Simulation summary

compound; symmetry; system; theory; remark; result; expt.
CdZnSnO4; Pmc21; -; PBEsol; -; hole effective mass mh* harmonically averaged over directions 2.085 m_0; -
Al6PAs5; P3m1; -; r2SCAN; -; hole effective mass mh* harmonically averaged over directions 0.294 m_0; -
wurtzite CdS; -; -; PBEsol; -; "cell parameter a 4.130 Å; cell length c 6.721 Å; density 4.833 g/cm³; average distance from each atom to its closest neighbor 2.525 Å; shortest Cd–neighbor distance in the first coordination shell 2.525 Å; d_max from Cd to its first coordination shell 2.530 Å"; a = 4.135 Å (300 K), density 4.82 g/cm³ (hexagonal, 298 K)
alpha-BeBr2; -; -; LDA; -; volume 24.1 Å³/atom; volume 26.77 Å³/atom (diffraction)
beta-Bi2Pd; -; (001) plane strained biaxially by -2.4%; LDA; -; lowest q = 0 optical phonon frequency ν_opt (minus sign if imaginary) 47.03 cm^-1; -
Ge5Si; P-62m, No. 189; -; HSE06; -; calculated min. direct gap 0.493 eV; -
MgZn3S2Se2; P3m1, No. 156; uniaxially strained by -0.75% along [0001]; HSE06; -; calculated energy band gap 2.61 eV; -
Al3SbP2As2; Fmm2, No. 42; -; PBEsol+SOC; doubtful: it includes the strain energy of another functional's geometry; E_form -0.19 eV per atom; -
CsCu2I3; Cmcm, No. 63; -; revTPSS; doubtful: it includes the strain energy of another functional's geometry; E_form -0.66 eV per atom; -
YNbO4; P-4m2, No. 115; -; TPSS; doubtful; CBM effective mass 0.60 m_0; -
MnP-type NiSi; Pnma; -1% biaxial strain in the (001) plane; LDA; -; volume 11.3 Å³/atom; unstrained NiSi (Pnma): volume 12.15 Å³/atom (diffraction)
Al2SeS; P-6m2; -; PET-OMAD-S+D3(BJ) (machine-learned potential); -; lowest q = 0 optical phonon frequency ν_opt (minus sign if imaginary) -92.02 cm^-1; -
Nb2CO; P-6m2, No. 187; -; WC; -; calculated energy band gap 0.00 eV; -
8H-ZnS; P63mc, No. 186; uniaxially strained by -1% along [0001]; r2SCAN; -; avg. transverse strain εT 0.226 %; -
SnGeTe4; Cmc21, No. 36; -; r2SCAN; -; volume 33.1 Å³/atom; -
Nb2RuCu; P4/mmm; -; r2SCAN; -; "DOS near EF (about ±0.2 eV) 0.743 states/eV per atom; average Fermi velocity 3.222 10⁵ m/s"; -
Li2BaTa2O7; I4/mmm, No. 139; uniaxially strained by -1.5% along [110]; SCAN; -; CBM effective mass 0.44 m_0; -
GaTe; -; sheet, +2% biaxial strain in its plane; PBE; -; E_vac − E_CBM 3.91 eV; -
InGa3P2As2; Pmm2, No. 25; -; PBEsol; -; calculated min. direct gap 0.576 eV; -
β-Si3N4; P63/m, No. 176; (11-20) plane strained biaxially by +1.5%; SCAN; -; CBM effective mass 0.49 m_0; Si3N4 (amorphous): electron mass 0.5 m_e (film, approximate value)
KNaCrF5; Cmcm, No. 63; -; PBE+U; -; E_form -3.00 eV per atom; -
corundum-type In2S3; -; (0001) plane strained biaxially by +2.4%; BLYP; without LO-TO splitting; highest-frequency Γ mode without LO–TO splitting 280 cm^-1; unstrained In2S3 (beta, I41/amd): highest zone-centre phonon 368 cm⁻¹ (300 K, Raman)
InGaTe2; I222, No. 23; (100) plane strained biaxially by -1%; PBE; -; "d_max from In to its first coordination shell 3.557 Å; perpendicular strain ε⊥ along the (100) normal 0.404 %"; -
TiGaCl6; R3; -; LDA; doubtful: the gap is so narrow that the bands may be inverted; CBM effective mass 1.21 m_0; -